GGA-PBE run on Li₂MnF₆ (P3̄1c) finished: average volume per atom = 10.8 A^3/atom [experiment: Li2MnF6 (P-3m1): volume 10.44 Å³/atom (diffraction)]
vdW-DF-C09 run on VReS3Te (P3m1) (remark: doubtful: it includes the strain energy of another functional's geometry) finished: formation energy = -0.68 eV/atom
SevenNet-0 (machine-learned potential) run on HfGeO₄ (Cmmm) finished: bulk elastic modulus = 206 GPa [experiment: HfGeO4 (I41/a): bulk modulus 242 GPa (high-pressure angle-dispersive powder X-ray diffraction)]
GGA-PBE run on orthorhombic NiGe (Pnma) finished: electronic density of states near the Fermi level (within about 0.2 eV) = 0.303 states/eV per atom
MS2 run on LaNbO₄ (P4̄m2) (remark: doubtful: it includes the strain energy of another functional's geometry) finished: formation energy = -2.87 eV/atom
GGA-PBEsol run on B82 Ni₂In finished: formation energy = 0.02 eV/atom
MACE-MPA-0 (machine-learned potential) run on CoF₃ (R3̄c) finished: average volume per atom = 13.4 A^3/atom [experiment: volume 12.09 Å³/atom (diffraction)]
r²SCAN run on Ag₂CoF₄ (Pbam) finished: calculated k-mesh bandgap (can be wider than the actual bandgap, values under 0.1 eV given as 0) = 0.28 eV